Task: estimate the r2SCAN-L result for L12 TaRh₃.
Answer: ΔH_f -0.59 eV per atom

Task: estimate the PBE0 result for cubic FeAl₂O₄ [Fd-3m].
Answer: second-order elastic constant C33 274 GPa, second-order elastic constant C44 125 GPa and second-order elastic constant C66 125 GPa
As measured, it has a C44 of 133.5 GPa (single crystal, MHz ultrasonics).

Q: What does BEEF-vdW give for cubic Au [Fm-3m]?
A: The orientation-averaged shear modulus G is 17.4 GPa, the isotropic Young's modulus is 49.7 GPa, the isotropic Poisson's ratio is 0.428, the second-order elastic constant C11 is 128 GPa, the second-order elastic constant C12 is 108 GPa and the second-order elastic constant C13 is 108 GPa.
As measured, it has a shear modulus of 27.6 GPa (polycrystal, wire, torsional vibration), a Young's modulus of 78 GPa (fcc), a Poisson's ratio of 0.42 (fcc), a C11 of 192.3 GPa (single crystal, 300 K, adiabatic) and a C12 of 157 GPa (fcc).

Task: estimate the G0W0@r2SCAN result for Ba3GeS5 [Pnma] (on the r2SCAN+rVV10 structure).
Answer: computed minimum direct energy gap 3.91 eV
In the lab, it shows a band gap of 3.0 eV (orthorhombic, single crystal).

Q: What does r2SCAN give for monoclinic Cu₂GeS₃?
A: The ΔH_f is -0.41 eV per atom.
When it is measured, the formation enthalpy is -213.7 kJ/mol (298 K, EMF with Cu4RbCl3I2 solid electrolyte).

Q: What does optB88-vdW give for orthorhombic Cs₂Cd₃Te₄ [Ibam]?
A: The volume is 38.7 Å³/atom.
As measured, Cs2Cd3Te4 (Ibam) has a volume of 37.08 Å³/atom (diffraction).

Task: estimate the SCAN result for tetragonal Ba₂ZrS₄ [I4/mmm].
Answer: computed energy band gap 0.93 eV

Q: What does PBE0 give for rock-salt LiCl?
A: The computed minimum direct energy gap is 8.50 eV.
Experimentally, it has an optical gap of 8.6 eV (lowest absorption peak).

Q: What does r2SCAN with independent particles and HSE06's gap, where absorption reaches 1 per μm give for Sr2PbO4-type Cd₂SnO₄ (on the r2SCAN structure)?
A: The computed optical band gap is 2.79 eV.

Q: What does revTPSS give for rhombohedral CoCO₃ [R-3c]?
A: The orientation-averaged shear modulus G is 57.7 GPa, the isotropic Young's modulus is 150 GPa, the isotropic Poisson's ratio is 0.303, the second-order elastic constant C11 is 252 GPa, the second-order elastic constant C12 is 110 GPa and the second-order elastic constant C13 is 80.9 GPa.

Task: estimate the vdW-DF3-opt2 result for SrFe2As2 [I4/mmm] (remark: without LO-TO splitting).
Answer: highest-frequency Γ mode without LO–TO splitting 295 cm⁻¹
When it is measured, the highest zone-centre phonon is 264 cm⁻¹ (tetragonal ThCr2Si2 type, 300 K, polarized Raman scattering).

Q: What does rVV10 give for chalcopyrite ZnSnAs₂?
A: The second-order elastic constant C33 is 78.7 GPa, the second-order elastic constant C44 is 37.9 GPa and the second-order elastic constant C66 is 38.1 GPa.

Q: What does revPBE give for monoclinic CoP₂ [P2₁/c]?
A: The a-axis lattice constant is 5.564 angstrom, the b is 5.568 angstrom, the c lattice constant is 5.637 angstrom and the lattice angle β is 114.32 degrees.
In experiments on it, a = 5.55, b = 5.54, c = 5.61 Å (powder, on the paper's own axes).

Task: estimate the r2SCAN+D3 result for antifluorite Mg₂Sn [Fm-3m] (remark: of the electrons alone, at long wavelengths).
Answer: refractive index 3.85 and Δn 0.000
Experimentally, it has a refractive index of 4.2 (at 550 nm, approximate value).

Q: What does r2SCAN0 give for L12 FePd₃?
A: The volume is 14.3 Å³/atom.

Task: estimate the r2SCAN0 result for Nd2Zr2O7 [Fd-3m] (remark: without LO-TO splitting).
Answer: highest-frequency Γ mode without LO–TO splitting 777 cm⁻¹

Task: estimate the HSE06 result for B27 FeB.
Answer: ΔH_f -0.16 eV per atom
In the lab, FeB (Pnma) shows a formation enthalpy of -71.1 kJ/mol (orthorhombic, 298.15 K).

Q: What does revPBE give for sinoite (Si₂ON₂)?
A: The orientation-averaged shear modulus G is 93.7 GPa, the isotropic Young's modulus is 228 GPa, the isotropic Poisson's ratio is 0.214, the second-order elastic constant C11 is 306 GPa, the second-order elastic constant C12 is 82.0 GPa and the second-order elastic constant C13 is 52.8 GPa.
Experimentally, Si2ON2 (Cmc21) has a shear modulus of 92 GPa (ceramic, hot-pressed), a Young's modulus of 230 GPa (ceramic, extrapolated to zero porosity, MgO additive, ultrasonic phase comparison) and a Poisson's ratio of 0.2 (ceramic, hot-pressed).

Q: What does r2SCANh give for perovskite KMgF3 [Pm-3m] (remark: without LO-TO splitting)?
A: The highest-frequency Γ mode without LO–TO splitting is 478 cm⁻¹.
In the lab, it shows a highest zone-centre phonon of 456.7 cm⁻¹ (single crystal, infrared reflectivity at room temperature).

Q: What does revPBE give for chalcostibite CuSbS₂?
A: The optical dielectric constant is 13.4.

Q: What does PBE give for Heusler Mn₂VGa?
A: The volume is 12.3 Å³/atom.
When Mn2VGa (Fm-3m) is measured, the volume is 14.15 Å³/atom (diffraction).

Q: What does PBEsol give for Ba2In2Se5 [Pbca]?
A: The ΔH_f is -1.26 eV per atom.

Q: What does BEEF-vdW give for chalcopyrite TlCuSe₂?
A: The volume is 27.6 Å³/atom.
As measured, it has a volume of 24.81 Å³/atom (diffraction).

Task: estimate the r2SCANh result for D03 Fe₃Al.
Answer: net magnetization 2.03 μ_B/atom
Experimentally, it has a saturation moment per atom of 1.3 μB.

Q: What does revTPSS give for CdSiP₂ chalcopyrite?
A: The second-order elastic constant C33 is 98.5 GPa, the second-order elastic constant C44 is 50.7 GPa and the second-order elastic constant C66 is 47.3 GPa.

Q: What does r2SCAN give for BiNbO4 [Pnna]?
A: The volume is 14.0 Å³/atom.
When BiNbO4 (Pnna) is measured, the volume is 13.83 Å³/atom (diffraction).

Task: estimate the r2SCAN, Reuss's bound, as under hydrostatic pressure result for PdCrO₂ delafossite.
Answer: bulk modulus 177 GPa

Q: What does optB86b-vdW give for V6O13 [C2/m]?
A: The ΔH_f is -2.51 eV per atom.
As measured, it has a formation enthalpy of -1062 kcal/mol (298 K).

Task: estimate the rev-vdW-DF2 result for LiSn2As2 [R-3m].
Answer: a-axis lattice constant 4.022 angstrom and c lattice constant 25.344 angstrom

Q: What does PBE+D3 give for AlB2-type ScB₂?
A: The second-order elastic constant C33 is 393 GPa, the second-order elastic constant C44 is 200 GPa and the second-order elastic constant C66 is 238 GPa.

Q: What does BEEF-vdW give for KOH [P21/c]?
A: The volume is 15.8 Å³/atom.
In experiments on it, the volume is 14.04 Å³/atom (diffraction).

Q: What does revTPSS give for rock-salt VN [Fm-3m]?
A: The second-order elastic constant C33 is 588 GPa, the second-order elastic constant C44 is 119 GPa and the second-order elastic constant C66 is 119 GPa.
Experiment gives VN (cubic, Fm-3m) a C44 of 138 GPa (epitaxial single-crystal film on MgO(001), 1.2 um thick, SAW velocity directional variation).